Formula & Symmetry & System & Functional & Remark & Result & experiment \\
\hline
MoW$_3$S$_8$ & P-6m2 & - & TPSS & - & computed band gap E$_g$ 0.82 eV & Mo0.25W0.75S2 (alloy, P63/mmc): band gap = 2.27 eV (1 layer, 300 K, scanning tunnelling spectroscopy) \\
NiIrRu$_2$ & P2/m & at 20 GPa & DFT-PBEsol & - & V/N 12.2 Å³ per atom & - \\
Li$_6$NBr$_3$ & I4/m & -3% uniaxial strain along [100] & DFT-PBE & - & c lattice constant 9.005 angstrom; ρ 2.772 g/cm3; average distance from each atom to its closest neighbor 2.147 angstrom; shortest Li nearest-neighbour distance 1.910 angstrom; longest Li bond length in the first coordination shell 1.924 angstrom; average lateral strain 0.652 % & - \\
WHfTaC$_3$ & Imm2 & - & DFT-PBE & - & average DOS within approximately ±0.2 eV of the Fermi level 0.342 states/eV per atom; intraband plasma frequency ω$_p$ (isotropic average) 6.263 eV; (ρλ)_avg over directions 9.147 10⁻¹⁶ Ω m² & - \\
Sn$_2$LaNaO$_6$ & C2/m & - & DFT-PBE & - & electron band mass 0.45 m₀ & - \\
HgTe & F-43m & +0.8% uniaxial strain along [110] & DFT-PBE & without LO-TO splitting & highest phonon wavenumber at q = 0 (without LO–TO splitting) 97 1/cm & HgTe (zinc blende, F-43m): highest zone-centre phonon = 116 cm⁻¹ (film, 1.5 K, resonant Raman scattering) \\
westerveldite (FeAs) & - & +2.4% biaxial strain in the (010) plane & MACE-MPA-0 (machine-learned potential) & - & energy difference ΔE with respect to the unstrained lattice 7.254 meV per atom; direction-averaged in-plane stress σ$_{ip}$ (positive for tension) 3.666 GPa & - \\
Zn$_2$Mg$_3$O$_5$ & R-3m & at 2 GPa & r2SCAN+rVV10 & - & direction-averaged hole mass m$_h$ (harmonic mean) 1.217 m₀ & - \\
Al$_2$CoTi & P3m1 & - & DFT (r2SCAN) & - & average DOS within approximately ±0.2 eV of the Fermi level 0.634 states/eV per atom; spin polarization near the Fermi level -12.08 %; maximum local spin moment 0.866 μB & - \\
RuPdSi4 & R-3m & - & PET-OMat-S (machine-learned potential) & - & ΔH$_f$ -0.28 eV per atom & - \\
cubic ZrPbO$_3$ & - & at 2 GPa & PET-OMat-S (machine-learned potential) & - & V/N 14.5 Å³ per atom & ZrPbO3 (Pbam) at ambient pressure: volume = 14.25 Å³/atom (300 K, diffraction) \\
Pb$_3$La$_5$ & P6$_3$/mcm & +2.4% biaxial strain in the (0001) plane, other dimensions held & PET-MAD-S 1.6 (machine-learned potential) & - & energy difference ΔE with respect to the unstrained lattice 12.62 meV per atom; direction-averaged in-plane stress σ$_{ip}$ (positive for tension) 2.271 GPa & - \\
K9TiFe2F18 & P-3m1 & - & PBE+U & - & maximum local spin moment 4.140 μB & - \\
CuAu-ordered GaInP2 & P-4m2 & at 1.5 GPa & DFT (r2SCAN) & - & V/N 22.5 Å³ per atom & - \\
α-cristobalite-like CO$_2$ & P4$_1$2$_1$2 & -1.2% biaxial strain in the (001) plane & HSE06@PBE & - & computed direct band gap 9.219 eV & - \\
ZrTi3O8 & P2/m & -1% biaxial strain in the (010) plane & DFT-PBEsol & without LO-TO splitting & highest phonon wavenumber at q = 0 (without LO–TO splitting) 808 1/cm & - \\
InGa2P3 & Imm2 & on the lattice of InGa2As3 & DFT-PBE & - & computed direct band gap 0.188 eV & - \\
Zn$_2$Hg$_3$PbS$_6$ & P3m1 & - & HSE06@PBE & doubtful: the step to a band edge, which was taken from another method's bands, may not hold here & computed band gap E$_g$ 1.05 eV & - \\
TaGaSr$_2$O$_6$ & I4/m & +0.5% biaxial strain in the (001) plane & PET-OMat-S+D3(BJ) (machine-learned potential) & - & energy difference ΔE with respect to the unstrained lattice 0.484 meV per atom; direction-averaged in-plane stress σ$_{ip}$ (positive for tension) 1.239 GPa & - \\
Al$_2$InAs$_2$Sb & Imm2 & +0.8% uniaxial strain along [010] & DFT-PBEsol & - & V/N 26.5 Å³ per atom & - \\
Ta3TiP4 & Pm-3m & - & DFT-PBE & - & average DOS within approximately ±0.2 eV of the Fermi level 0.716 states/eV per atom & - \\
CeB$_3$C$_3$ & R3m & +3% biaxial strain in the (0001) plane, other dimensions held & DFT-PBEsol & - & energy difference ΔE with respect to the unstrained lattice 17.37 meV per atom; direction-averaged in-plane stress σ$_{ip}$ (positive for tension) 8.970 GPa & - \\
rock-salt BaS & Fm-3m & - & PET-OMat-S+D3(BJ) (machine-learned potential) & - & polycrystalline shear modulus in the Voigt-Reuss-Hill approximation 25.09 GPa; VRH Young's modulus 63.10 GPa; elastic stiffness coefficient c$_{11}$ 100.8 GPa; elastic stiffness coefficient c$_{12}$ 14.58 GPa; elastic stiffness coefficient c$_{44}$ 17.19 GPa; Poisson's ratio (Voigt–Reuss–Hill average) 0.257 & - \\
HfZr2CN2 & C2 & C2 order with 50% unlike pairs & DFT (LDA) & doubtful: it includes the strain energy of another functional's geometry & ΔH$_f$ -1.99 eV per atom & - \\
AlIn$_2$As$_2$Sb & Imm2 & - & WC & - & computed band gap E$_g$ 0.00 eV & - \\
gamma′-Ni$_4$N & - & - & DFT-PBE & - & net magnetization 0.31 μ_B/atom & - \\
InScO$_3$ & R32 & - & DFT-PBEsol & - & computed band gap E$_g$ 2.87 eV & - \\
AlIn$_3$O$_6$ & R3 & -3.6% biaxial strain in the (0001) plane & DFT (r2SCAN) & - & V/N 11.1 Å³ per atom & - \\
GaScO$_3$ & C2/m & - & DFT (r2SCAN) & doubtful & electron band mass 1.25 m₀ & - \\
Ge$_3$Si$_3$N$_8$ & R-3m & +0.5% biaxial strain in the (0001) plane & PBE+D3(BJ) & - & direction-averaged hole mass m$_h$ (harmonic mean) 0.853 m₀; energy difference ΔE with respect to the unstrained lattice 0.889 meV per atom; direction-averaged in-plane stress σ$_{ip}$ (positive for tension) 3.300 GPa & - \\
stannite SnZnCu$_2$S$_4$ & - & -0.8% uniaxial strain along [001] & DFT (r2SCAN) & - & V/N 19.8 Å³ per atom & unstrained SnZnCu2S4 (I-4): volume = 20.02 Å³/atom (293 K, diffraction) \\
WTiSi$_4$ & F222 & - & PW91 & - & V/N 14.0 Å³ per atom & - \\